{"formula": "cobalt digermanide (CoGe2)", "sg": "#64", "case": "shear strain of +5.4% between the [001] and [100] directions", "xc": "DFT (PBEsol)", "remark": "without LO-TO splitting", "highest-frequency Γ mode without LO–TO splitting [cm^-1]": 302}
{"formula": "ThOsH6", "sg": "#166", "xc": "DFT (PBEsol)", "remark": "without LO-TO splitting", "highest-frequency Γ mode without LO–TO splitting [cm^-1]": 2054}
{"formula": "FrRbAg2Te2", "sg": "#164", "case": "shear strain of +3.38% between the [11-20] and [1-100] directions", "xc": "PET-MAD-S 1.6 (machine-learned potential)", "remark": "without LO-TO splitting", "highest-frequency Γ mode without LO–TO splitting [cm^-1]": 127}
{"formula": "fluorite-type PtGa2", "sg": "Fm-3m", "case": "+2% uniaxial strain along [001], other dimensions held", "xc": "hybrid DFT (HSE06)", "remark": "without LO-TO splitting", "highest-frequency Γ mode without LO–TO splitting [cm^-1]": 163}
{"formula": "Ta2Se3", "sg": "#11", "case": "(100)-plane biaxial strain: +2.4%", "xc": "DFT (r2SCAN)", "remark": "without LO-TO splitting", "highest-frequency Γ mode without LO–TO splitting [cm^-1]": 273}
{"formula": "zirconium disilicide (ZrSi2)", "sg": "#63", "case": "uniaxial strain ε = +1.5% along [100]", "xc": "DFT (r2SCAN)", "remark": "without LO-TO splitting", "highest-frequency Γ mode without LO–TO splitting [cm^-1]": 448}
{"formula": "θ-aluminum oxide", "case": "under an applied pressure of 1.5 GPa", "xc": "DFT (r2SCAN)", "remark": "without LO-TO splitting", "highest-frequency Γ mode without LO–TO splitting [cm^-1]": 855, "measured": "Al2O3 (corundum, R-3c) at ambient pressure: highest zone-centre phonon 751 cm⁻¹ (ceramic, Raman backscattering)"}
{"formula": "TiBiS2", "sg": "#187", "case": "shear strain of +1.8% between the [11-20] and [0001] directions", "xc": "DFT (PBEsol)", "remark": "without LO-TO splitting", "highest-frequency Γ mode without LO–TO splitting [cm^-1]": 411}
{"formula": "CdPtSn2O6", "sg": "#65", "case": "+1.5% uniaxial deformation along [001], cell otherwise fixed", "xc": "DFT (r2SCAN)", "remark": "without LO-TO splitting", "highest-frequency Γ mode without LO–TO splitting [cm^-1]": 716}
{"formula": "CsInTe2", "sg": "#119", "xc": "PET-OMat-S (machine-learned potential)", "remark": "without LO-TO splitting", "highest-frequency Γ mode without LO–TO splitting [cm^-1]": 171}
{"formula": "ZnIn2GeN4", "sg": "#121", "xc": "DFT (r2SCAN)", "remark": "without LO-TO splitting", "highest-frequency Γ mode without LO–TO splitting [cm^-1]": 698}
{"formula": "Co2AuSn2", "sg": "#156", "case": "under an applied pressure of 3 GPa", "xc": "PET-OMat-S (machine-learned potential)", "remark": "without LO-TO splitting", "highest-frequency Γ mode without LO–TO splitting [cm^-1]": 250}
{"formula": "WAl", "sg": "#227", "xc": "PET-OMAD-S (machine-learned potential)", "remark": "without LO-TO splitting", "highest-frequency Γ mode without LO–TO splitting [cm^-1]": 339}
{"formula": "PtBiTe", "sg": "Pmn21", "case": "+0.8% uniaxial strain along [001]", "xc": "DFT (PBEsol)", "remark": "without LO-TO splitting", "highest-frequency Γ mode without LO–TO splitting [cm^-1]": 163}
{"formula": "In2Ga2BAs5", "sg": "#119", "case": "uniaxial strain ε = +4.5% along [110]", "xc": "DFT (r2SCAN)", "remark": "without LO-TO splitting", "highest-frequency Γ mode without LO–TO splitting [cm^-1]": 526}
{"formula": "Ge3S5Se", "sg": "#8", "xc": "r2SCAN+D3(BJ)", "remark": "without LO-TO splitting", "highest-frequency Γ mode without LO–TO splitting [cm^-1]": 389}
{"formula": "CdSc3Ag2", "sg": "#123", "xc": "DFT (r2SCAN)", "remark": "without LO-TO splitting", "highest-frequency Γ mode without LO–TO splitting [cm^-1]": 215}
{"formula": "Mg2Cu3As", "sg": "#166", "xc": "hybrid DFT (HSE06)", "remark": "without LO-TO splitting", "highest-frequency Γ mode without LO–TO splitting [cm^-1]": 274}
{"formula": "MgPd2Cu", "sg": "#225", "xc": "DFT-LDA", "remark": "without LO-TO splitting", "highest-frequency Γ mode without LO–TO splitting [cm^-1]": 304}
{"formula": "Mg2AgZn2Hg", "sg": "C2/m", "case": "+2.25% biaxial strain in the (001) plane", "xc": "hybrid DFT (HSE06)", "remark": "without LO-TO splitting", "highest-frequency Γ mode without LO–TO splitting [cm^-1]": 230}
{"formula": "ordered CdI1.5Cl1.5", "sg": "#5", "xc": "DFT (PBEsol)", "remark": "without LO-TO splitting", "highest-frequency Γ mode without LO–TO splitting [cm^-1]": 260}
{"formula": "CaPbC4N4S4", "sg": "C2", "xc": "DFT (PBEsol)", "remark": "without LO-TO splitting", "highest-frequency Γ mode without LO–TO splitting [cm^-1]": 2036}
{"formula": "BaAgSeF", "sg": "#129", "case": "+3% uniaxial deformation along [100], cell otherwise fixed", "xc": "DFT (r2SCAN)", "remark": "without LO-TO splitting", "highest-frequency Γ mode without LO–TO splitting [cm^-1]": 257}
{"formula": "In5AlAs3Bi3", "sg": "#156", "case": "uniaxial strain ε = -2% along [11-20]", "xc": "DFT (r2SCAN)", "remark": "without LO-TO splitting", "highest-frequency Γ mode without LO–TO splitting [cm^-1]": 342}
{"formula": "HfMoS3Te", "sg": "P3m1", "case": "at 0.5 GPa", "xc": "rVV10", "remark": "without LO-TO splitting", "highest-frequency Γ mode without LO–TO splitting [cm^-1]": 408}
{"formula": "hexagonal MnCoGe", "sg": "#194", "xc": "DFT (r2SCAN)", "remark": "without LO-TO splitting", "highest-frequency Γ mode without LO–TO splitting [cm^-1]": 300}
{"formula": "ZnInCd3", "sg": "#8", "case": "cell parameters taken from ZnInGa3", "xc": "DFT (PBEsol)", "remark": "without LO-TO splitting", "highest-frequency Γ mode without LO–TO splitting [cm^-1]": 286}
{"formula": "CdPbF6", "sg": "#148", "case": "cell parameters taken from ZnPbF6", "xc": "DFT (r2SCAN)", "remark": "without LO-TO splitting", "highest-frequency Γ mode without LO–TO splitting [cm^-1]": 555}
{"formula": "Ba2SrRuO6", "sg": "I4/m", "case": "-0.5% biaxial strain in the (001) plane", "xc": "DFT (r2SCAN)", "remark": "not the ground state; without LO-TO splitting", "highest-frequency Γ mode without LO–TO splitting [cm^-1]": 740}
{"formula": "SrTi2Ir3", "sg": "#123", "case": "cell parameters taken from LaTi2Ir3", "xc": "hybrid DFT (HSE06)", "remark": "without LO-TO splitting", "highest-frequency Γ mode without LO–TO splitting [cm^-1]": 358}
{"formula": "CrCu5", "sg": "#65", "case": "cell parameters taken from CrRh5", "xc": "PET-OMat-S (machine-learned potential)", "remark": "without LO-TO splitting", "highest-frequency Γ mode without LO–TO splitting [cm^-1]": 202}
{"formula": "Ni3Sn", "sg": "#194", "case": "(10-10)-plane biaxial strain: -1.6%", "xc": "DFT (r2SCAN)", "remark": "without LO-TO splitting", "highest-frequency Γ mode without LO–TO splitting [cm^-1]": 290}